Ga2B2N3As in No. 25, at 1 GPa by HSE06@PBE -> calculated electronic band gap 1.60 eV
Cd2Zn2S3Se in R3m, -1.5% uniaxial strain along [0001] by r²SCAN+D3(BJ) -> effective mass of electrons 0.16 m0
MgCd3S2Te2 in P3m1, on the lattice of MgZn3S2Te2 by DFT-PBE -> nearest-neighbor distance averaged over all atoms 2.513 angstrom, ⟨d⟩ from the Cd site to its 4 NNs 2.611 angstrom
Sr3MgPtO6 in No. 167, +0.8% uniaxial strain along [1-100] by DFT (LDA) -> average Poisson strain -0.197 %
WSi3C4 in No. 156 by PET-MAD-S 1.6 (machine-learned potential) -> c44 103.3 GPa, isotropic Poisson ratio (VRH) 0.248, isotropic aggregate V_P 8.188 km s⁻¹, v_t (polycrystal) 4.738 km s⁻¹, Debye temperature (elastic) 706.6 K
W4GaS8 in No. 216 by DFT-PBE -> mean atomic volume 18.2 Å³/atom
fcc Co by DFT (LDA) -> electronic density of states near the Fermi level (within about 0.2 eV) 1.289 states/eV per atom, average Fermi velocity 3.411 10⁵ m/s, spin polarization around the Fermi energy -48.78 %, G_H 134.3 GPa, VRH Young's modulus 348.4 GPa, c11 393.9 GPa; vs experimental value: Young's modulus 199.7 GPa (β (fcc), 298 K), C11 225 GPa (298 K); Co (P63/mmc): shear modulus 78.5 GPa (298 K)
ordered Al0.5Ga1.5O3 in No. 8 by GFN1-xTB (tight binding) -> mean atomic volume 11.1 Å³/atom